vdW-DF3-opt1 gives C3H12GaN (R3m) (remark: without LO-TO splitting) an ω_max(Γ) of 3030 1/cm. PBEsol gives Ca4Mg2As2BiSb (Cm) an electron effective mass of 0.29 m_0. r2SCAN gives Ga2S2Te (I41md) (under uniaxial strain of +1% in the [100] direction) a mean atomic volume of 26.1 Å3/atom. r2SCAN+D3(BJ) gives PtSn2Nb2S10 (P-3m1) (under an applied pressure of 2 GPa) a mean atomic volume of 19.8 Å3/atom. LDA predicts that Al3Cu2Co2 (C2/m) (remark: doubtful: it includes the strain energy of another functional's geometry) has a formation energy of -0.22 eV atom⁻¹. optPBE-vdW predicts that Au2InBi (Pmmm) has a mean atomic volume of 25.7 Å3/atom. BEEF-vdW predicts that W2ReS4Se2 (Cm) (under an applied pressure of 4 GPa) has a density of states within about 0.2 eV of the Fermi energy of 0.478 states/eV per atom. PET-OMAD-S (machine-learned potential) predicts that LaCu6As2 (P4/mmm) has a Hill-averaged shear modulus GH of 32.64 GPa, an aggregate Young's modulus Y (VRH) of 88.47 GPa, an elastic constant C11 of 177.7 GPa, an elastic constant C12 of 41.85 GPa, an elastic constant C13 of 91.42 GPa and an elastic constant C33 of 115.0 GPa. r2SCAN gives Sc2Se3 (Fddd) a longest center-to-vertex distance in the Se coordination polyhedron of 2.735 angstrom. PET-MAD-S 1.6 (machine-learned potential) predicts that RhPbS (P21/c) has a lowest q = 0 optical phonon frequency ν_opt (minus sign if imaginary) of 61.34 1/cm. HSE06 gives Pb3CdSe2Te2 (R-3m) (+1.5% biaxial strain parallel to (11-20), zero out-of-plane strain) a calculated smallest valence-to-conduction band gap at the same k-point of 1.249 eV. r2SCAN predicts that Ag3Au3O4 (R-3m) (+1.2% uniaxial strain along [0001]) has a mean atomic volume of 16.7 Å3/atom. PBEsol predicts that Se (P3121) has a mean atomic volume of 24.1 Å3/atom. In experiments on it, the volume is 27.10 Å³/atom (diffraction). PET-OMat-S (machine-learned potential) predicts that SnS (Pmn21) (remark: doubtful: it includes the strain energy of another functional's geometry) has an energy relative to the P4/nmm phase of -95.45 meV/atom. r2SCAN+D3(BJ) gives 1T-SiTe2 (P-3m1) a mean atomic volume of 27.8 Å3/atom. PET-MAD-S 1.6+D3(BJ) (machine-learned potential) predicts that FrRbNaSb (P-3m1) has a bulk modulus B0 of 14 GPa. SCAN+rVV10 predicts that Ba2NiO2F2 (I4/mmm) has a net magnetic moment μ of 0.16 μB/atom. PET-OMat-S (machine-learned potential) gives Sc5Fe4Ga (P4/mmm) a Hill-averaged shear modulus GH of 41.39 GPa, an aggregate Young's modulus Y (VRH) of 105.5 GPa, an elastic constant C11 of 131.4 GPa, an elastic constant C12 of 44.89 GPa, an elastic constant C13 of 51.95 GPa and an elastic constant C33 of 143.1 GPa. HSE06+D3 gives SO2Cl2 (Fdd2) (under an applied pressure of 1 GPa) (remark: doubtful) a directionally averaged hole effective mass (harmonic mean) of 6.205 m_0. HSE06+D3 predicts that C3Cl3N3 (C2/c) (under an applied pressure of 2 GPa) has a longest center-to-vertex distance in the N coordination polyhedron of 1.325 angstrom and a volume change of -13.75 %. r2SCAN+D3(BJ) gives TiMoS4 (P-6m2) a density of states within about 0.2 eV of the Fermi energy of 0.268 states/eV per atom. PBEsol+DMFT gives MnFe2PtNi4 (P4/mmm) a largest screened d-shell local moment in the paramagnetic phase of 3.083 μ_B and a maximum short-time (τ = 0) d-shell moment of 3.372 μ_B. PET-OMAD-S (machine-learned potential) predicts that Hf4ZnGaN2 (P-6m2) (+3% uniaxial deformation along [11-20], cell otherwise fixed) has an E_strained − E_unstrained of 10.29 meV/atom and an applied uniaxial stress (σ > 0 for tension) of 7.019 GPa. GAM gives Sc3HfCo4 (Pmmm) (moments aligned ferromagnetically) a net magnetic moment μ of 0.18 μB/atom. r2SCAN gives Co8Fe4AlSi3 (Pm-3m) a net magnetic moment μ of 1.44 μB/atom. RPA@r2SCAN predicts that NbCoNO (P4/nmm) has a formation energy of -0.72 eV atom⁻¹. HSE06+D3(BJ) gives 1T-PdSe2 a bulk modulus B0 of 86 GPa. PBEsol predicts that Cd2SeTe (P-4m2) (under uniaxial strain of +3% in the [100] direction) has a directionally averaged hole effective mass (harmonic mean) of 0.145 m_0, an E_strained − E_unstrained of 3.384 meV/atom and an applied uniaxial stress (σ > 0 for tension) of 1.225 GPa. PBEsol predicts that LuRhH6 (R-3m) has an elastic Debye temperature θD of 429.4 K. evGW@r2SCAN gives C8H6F3NO (P-1) (under an applied pressure of 1.5 GPa) a calculated smallest valence-to-conduction band gap at the same k-point of 6.484 eV. r2SCAN gives wurtzite InSb (P63mc) (+2.4% uniaxial strain along [0001], other dimensions held) a calculated band gap of 0.00 eV. Measurements on unstrained InSb (zincblende, F-43m) find a band gap of 0.18 eV (298 K). LDA predicts that ZrNiAuSi2 (I-4m2) (in the ZrNiCuSi2 lattice) has a density of states within about 0.2 eV of the Fermi energy of 0.326 states/eV per atom.